Computed values

iron trifluoride (Immm, #71) was studied in r²SCAN+U, where its V/N equals 16.9 Å³ per atom. As measured, FeF3 (R-3c) has a volume of 12.98 Å³/atom (diffraction).
Cu4CrF15 (C2/c, #15) was studied in r²SCAN+U, where its V/N equals 11.0 Å³ per atom.
Within r2SCAN, zircon-type ytterbium vanadate is found to have a V/N of 12.9 Å³ per atom. Measurements on it find a volume of 12.87 Å³/atom (diffraction).
Within HSE06, Zr2N2S (P-3m1) is found to have a V/N of 14.4 Å³ per atom. As measured, it has a volume of 14.43 Å³/atom (diffraction).